| Compound | Space group | System | Method | Result | measured |
|---|---|---|---|---|---|
| Hf-Ir-Rh compound Hf₂IrRh | Fm3̄m | - | PBEsol | density of states within about 0.2 eV of the Fermi energy 0.846 states/eV per atom; ⟨vF⟩ 4.955 10⁵ m/s; polarization-averaged intraband plasma energy 6.376 eV; ⟨ρλ⟩ (orientational average) 7.051 10⁻¹⁶ Ω m² | - |
| Si₃C | Pmn2₁ | ε_biax = -1.5% in the (100) plane | HSE06 | density of states within about 0.2 eV of the Fermi energy 0.032 states/eV per atom | - |
| molybdenum sulfide MoS₃ | Imma | ε_biax = +2% in the (001) plane | r²SCAN | density of states within about 0.2 eV of the Fermi energy 0.631 states/eV per atom; total energy per atom referenced to zero strain 8.789 meV/atom; mean in-plane stress σ∥ (positive = tensile) 3.735 GPa | - |
| Ba-Zn-Ni compound BaZn₂Ni | R3̄m | - | r²SCAN | density of states within about 0.2 eV of the Fermi energy 0.629 states/eV per atom; ⟨vF⟩ 4.706 10⁵ m/s; polarization-averaged intraband plasma energy 4.573 eV; ħω_p,ab 5.330 eV; c-axis Drude plasma frequency 2.433 eV; ⟨ρλ⟩ (orientational average) 14.50 10⁻¹⁶ Ω m² | - |
| Nb-W-Mo compound NbW₄Mo | C2/m | - | AM05 | density of states within about 0.2 eV of the Fermi energy 0.403 states/eV per atom | - |
| titanium niobium germanide TiNbGe | I4/mmm | - | PBEsol | density of states within about 0.2 eV of the Fermi energy 0.568 states/eV per atom; isotropic shear modulus μ (Hill approximation) 44.40 GPa; Young's modulus E in the Hill approximation 121.5 GPa; polarization-averaged intraband plasma energy 4.295 eV; ħω_p,ab 4.715 eV; c-axis Drude plasma frequency 3.297 eV | - |
| ZrNiZnAl | P-6m2 | - | r²SCAN | density of states within about 0.2 eV of the Fermi energy 0.307 states/eV per atom | - |
| LaPdZnGe2 | I-4m2 | - | OFR2 | density of states within about 0.2 eV of the Fermi energy 0.250 states/eV per atom | - |
| tantalum zirconium telluride TaZr₂Te₆ | P3̄m1 | - | HSE06+D3(BJ) | density of states within about 0.2 eV of the Fermi energy 0.385 states/eV per atom | - |
| zirconium chromium nitride ZrCrN | P4/nmm | - | SCAN | density of states within about 0.2 eV of the Fermi energy 0.536 states/eV per atom | - |
| Mg-Ta-Cu compound MgTaCu₄ | F4̄3m | - | HSE06 | density of states within about 0.2 eV of the Fermi energy 0.477 states/eV per atom | - |
| niobium sulfide NbS₂ | R3̄m | pressure: 1 GPa | BEEF-vdW | density of states within about 0.2 eV of the Fermi energy 0.630 states/eV per atom; ⟨vF⟩ 4.142 10⁵ m/s | - |
| manganese germanide Mn₃Ge | P6₃/mmc | - | PBEsol | density of states within about 0.2 eV of the Fermi energy 1.282 states/eV per atom; DOS spin polarization near EF 51.60 %; largest on-site spin moment 1.468 μB | ordered moment = 2.2 μB (hexagonal, breathing kagome, for Mn, 10 K, polarized neutron diffraction) |
| VCrB2 | Amm2 | at 5 GPa | GAM | density of states within about 0.2 eV of the Fermi energy 0.525 states/eV per atom; ⟨vF⟩ 3.619 10⁵ m/s | - |
| Ni3Co2Cu | P-3m1 | - | WC | density of states within about 0.2 eV of the Fermi energy 1.688 states/eV per atom; DOS spin polarization near EF -80.63 %; largest on-site spin moment 1.786 μB | - |
| Hf-Ni-Ag compound Hf₂NiAg | Fm3̄m | - | HSE06 | density of states within about 0.2 eV of the Fermi energy 0.918 states/eV per atom; ⟨vF⟩ 4.043 10⁵ m/s | - |
| yttrium nitride Y₂N | R3̄m | - | PBEsol | density of states within about 0.2 eV of the Fermi energy 0.887 states/eV per atom; ⟨vF⟩ 2.756 10⁵ m/s; polarization-averaged intraband plasma energy 3.390 eV; ħω_p,ab 3.878 eV; c-axis Drude plasma frequency 2.094 eV; ⟨ρλ⟩ (orientational average) 15.76 10⁻¹⁶ Ω m² | - |
| Au3Cu | P4/mmm | - | r²SCAN+SOC | density of states within about 0.2 eV of the Fermi energy 0.267 states/eV per atom | - |
| Ta-W-Mo compound Ta₂W₂Mo | I4mm | - | TM | density of states within about 0.2 eV of the Fermi energy 0.510 states/eV per atom | - |
| MoV2S6 | R-3 | - | vdW-DF-cx | density of states within about 0.2 eV of the Fermi energy 0.561 states/eV per atom | - |
| Mg2LuAg | F-43m | - | r²SCAN | density of states within about 0.2 eV of the Fermi energy 0.531 states/eV per atom; ⟨vF⟩ 5.313 10⁵ m/s; isotropic shear modulus μ (Hill approximation) 27.77 GPa; Young's modulus E in the Hill approximation 72.07 GPa; C11 76.06 GPa; C12 50.98 GPa | - |
| Hg-Au-Zn-Ga compound HgAu₂ZnGa | P3m1 | - | HSE03 | density of states within about 0.2 eV of the Fermi energy 0.242 states/eV per atom | - |
| palladium copper sulfide PdCuS₂ | Pmna | - | HSE06 | density of states within about 0.2 eV of the Fermi energy 0.241 states/eV per atom | - |
| CrB-type YGe | - | -3.6% strain along [100], no Poisson relaxation | r²SCAN+SOC | density of states within about 0.2 eV of the Fermi energy 0.484 states/eV per atom; ⟨vF⟩ 4.709 10⁵ m/s; uniaxial stress (+ tensile, − compressive) -6.435 GPa | - |